crystal, symmetry, system, method, computed bandgap energy [eV], measured
wurtzite cadmium telluride, No. 186, -, AM05, 0.77, "CdTe (P63mc): band gap 1.47 eV (film, UV-Vis absorption)"
ordered Cd0.5Zn0.5Te, No. 160, "(11-20)-oriented surface, 4.5 Å film", PBE0@PBE, 3.55, -
ordered In0.2Ga0.4Al0.4As, No. 8, "(010)-oriented surface, 8.2 Å film", PBE0@PBE, 2.47, -
ordered InBr0.5Cl0.5, -, freestanding sheet, rSCAN, 2.57, -